Simulation summary

(010) Cd2HgTe3 surface (Imm2), film thickness 6.9 Å
functional: MS-PBEl
theoretical band gap: 1.26 eV

Ta12MoW5 (P-1), closely spaced dopants
functional: EAM (force field)
pair interaction energy (negative = attractive): -0.010 eV

PbFe2P4O14 (P-1), neutral O vacancy (site 5 of 7), 42-atom cell
functional: HSE06
remark: not the ground state
average nearest-neighbor outward relaxation at the defect site: -0.200 Å
max. displacement of host atoms: 0.254 Å

(10-11) AgCu2Sn4 surface (R-3m), film thickness 11.2 Å
functional: PBEsol
surface energy σ: 0.71 J/m^2

(001) r-TiAl2 surface, film thickness 12.1 Å
functional: r²SCAN
work function Φ: 4.35 eV

ZrTa2Ir2Ga2 (R-3m)
functional: PET-OMat-S (machine-learned potential)
lowest Γ-point phonon frequency excluding acoustic modes (imaginary reported as negative): 81.47 cm⁻¹

Zr2Ta2WC5 (Cm), neutral Zr vacancy (site 2 of 2), 30-atom cell, from the pure elements
functional: HSE06
remark: doubtful: it includes the strain energy of another functional's geometry
formation energy E_f: 6.48 eV

Ti4C2SSe (P-6m2)
functional: BEEF-vdW
mean density of states in a window of roughly ±0.2 eV centred on EF: 0.295 states/eV per atom

NbNi2Zn3 (P4/mmm)
functional: LDA
theoretical band gap: 0.00 eV

BaPb5HfO8 (Immm)
functional: SevenNet-0 (machine-learned potential)
formation energy per atom: -1.69 eV atom⁻¹

TiNb2 (I4/mmm), (101) surface, 12.4 Å film
functional: optB88-vdW
mean density of states in a window of roughly ±0.2 eV centred on EF: 1.206 states/eV per atom

ZrSSe (Pnma)
functional: HSE06
theoretical band gap: 0.26 eV
lab value: ZrSSe (alloy, P-3m1): band gap = 1.32 eV (optical absorption)

pyrochlore Ca2Sb2O7
functional: r²SCAN
cell length a: 10.34 Å
lab value: a = 10.32 Å (pyrochlore)

MgHfZn (P4/nmm)
functional: MACE-MPA-0 (machine-learned potential)
remark: doubtful: it relaxed to a cell whose proportions differ from the given one's by over 8%; without LO-TO splitting
ω_max(Γ): 218 cm⁻¹

Y2Sc12Se15S (P-4m2)
functional: vdW-DF3-opt2
mean density of states in a window of roughly ±0.4 eV centred on EF: 0.462 states/eV per atom

GaBr2, slab cut parallel to the (001) plane, ≈10-Å-thick layer
functional: LDA
ionization energy: 6.91 eV

(11-20) SrCaAu2Sn2 surface (P-3m1), film thickness 4.8 Å
functional: HSE06
mean density of states in a window of roughly ±0.2 eV centred on EF: 0.284 states/eV per atom

Ta2W2S3Se5 (Pm), neutral vacant Ta site (site 1 of 2), supercell of 24 atoms
functional: r2SCAN+SOC
mean density of states in a window of roughly ±0.4 eV centred on EF: 0.238 states/eV per atom

(110) fluorite NpO2 surface, film thickness 9.4 Å
functional: HSE06
total magnetic moment per atom: 1.00 μ_B/atom

BeAg2GeS4 (I-4), substitutional Se impurity at the S site, 3.12% Se doping
functional: HSE06
theoretical largest gap near EF: 2.643 eV
theoretical energy separation between the highest filled and lowest empty states: 2.643 eV

(001) SbVO4 surface (P2_1/c), film thickness 5.2 Å
functional: WC
remark: not the ground state
conduction band minimum below the vacuum level: 4.67 eV

(010) CaScCuSe3 surface (P2_1/m), film thickness 7.7 Å
functional: PBEsol
surface energy σ: 0.77 J/m^2

MoInO4 (C2/c)
functional: MACE-MPA-0 (machine-learned potential)
incompressibility: 125 GPa

CdI2, substitutional Ag impurity at the Cd site in a sheet, sublattice concentration 1/12
functional: vdW-DF2
theoretical largest gap near EF: 2.002 eV
theoretical energy separation between the highest filled and lowest empty states: 0.000 eV